Simulation summary

| Formula | Symmetry | Case | measured | Theory | Theoretical energy band gap [eV] |
|---|---|---|---|---|---|
| ordered MnSe$_{0.75}$S$_{0.25}$ | P$\bar{6}$m2, No. 187 | - | - | hybrid DFT (HSE06) | 2.02 |
| MgRhH | P4/mmm | - | - | r2SCAN+rVV10 | 0.00 |
| β-barium metaphosphate | - | - | - | evGW0 | 9.36 |
| ZnC$_2$N$_4$H$_2$ | Pnnm, No. 58 | - | - | r2SCAN+rVV10 | 3.58 |
| Ba$_6$WO$_6$(O$_2$)$_3$ | R$\bar{3}$, No. 148 | - | - | DFT (r2SCAN) | 2.90 |
| CsLiHfSe$_3$ | Cmcm, No. 63 | - | - | hybrid DFT (HSE06) | 1.89 |
| Mg$_2$ScTaO$_6$ | R3, No. 146 | - | - | r2SCAN+rVV10 | 4.94 |
| AgBiF4 | I41/amd | - | - | hybrid DFT (HSE06) | 4.75 |
| LiSrP | P6$_3$/mmc, No. 194 | start: r²SCAN | - | GW (G₀W₀@r2SCAN) | 2.51 |
| AlAsO$_4$ (aluminum orthoarsenate) | Cmmm, No. 65 | - | - | hybrid DFT (HSE06) | 3.58 |
| CaCuO2 | Cmcm | - | CaCuO2 (P4/mmm): band gap = 1.5 eV | rev-vdW-DF2 | 0.00 |
| Ba$_2$Ag$_3$Ge$_5$ | P4$_2$/mcm, No. 132 | - | - | DFT (r2SCAN) | 0.00 |
| CdZn3O4 | Pmn21 | - | CdZn3O4 (alloy, P63mc): band gap = 2.46 eV (film, near-band-edge luminescence) | hybrid DFT (HSE06) | 2.00 |
| ZrAu$_4$ | I4/m, No. 87 | - | - | DFT (r2SCAN) | 0.00 |
| PbSnGe$_2$Te$_4$ | R3m, No. 160 | - | - | hybrid DFT (HSE06) | 0.69 |
| YPt$_5$ | F$\bar{4}$3m, No. 216 | - | - | DFT (r2SCAN) | 0.00 |